crystal, symmetry, case, method, remark, heat of formation [eV per atom], measured
PdNiNa4As4, C2/m, -, DFT (PBEsol), -, -0.39, -
layered hexagonal AlN, P63/mmc, started as P63/mmc, PET-OMat-S+D3(BJ) (machine-learned potential), -, -1.46, "AlN (P63mc): formation enthalpy = -76.1 kcal/mol, or -1.65 eV/atom (298 K, dissociation pressure)"
Mo4S3Se5, Cm, -, PBE+D3(BJ), -, -0.80, -
Hf2GeSiO8, I-4m2, -, SevenNet-l3i5+D3(BJ) (machine-learned potential), -, -2.96, -
SbAl2PAs2, Imm2, -, SCAN, doubtful: it includes the strain energy of another functional's geometry, -0.19, -
Al2CrB2, Imm2, -, DFT (LDA), doubtful: it includes the strain energy of another functional's geometry, 0.09, -
Al5NP3As, Imm2, -, DFT (r2SCAN), -, -0.72, -
WAl3N4, P-6m2, -, MACE-MPA-0 (machine-learned potential), -, -0.81, -
Ta2Nb3VN6, P3m1, -, AM05, doubtful: it includes the strain energy of another functional's geometry, -1.47, -
Ca2CdZn2O5, R3m, -, DFT (PBE), -, -1.83, -
Zn4Ni3Co5Eu3, P63mc, -, PBE+U, -, -0.04, -
BiFeAsS, P4/nmm, -, DFT (LDA), doubtful: it includes the strain energy of another functional's geometry, 0.09, -
MoHfO5, I4mm, -, WC, doubtful: it includes the strain energy of another functional's geometry, -2.48, -
MgCd3Zn2S6, P3m1, -, PET-OMat-S (machine-learned potential), -, -0.81, -
orthorhombic sodium tetrafluoroborate, -, -, DFT (r2SCAN), -, -3.16, "formation enthalpy = -1844 kJ/mol (298.15 K, National Bureau of Standards critical evaluation of thermochemical measurements)"
zirconium monosilicide (ZrSi), Cmmm, -, DFT (r2SCAN), -, -0.56, ZrSi (phase not stated): formation enthalpy = -35 kcal/mol (298 K)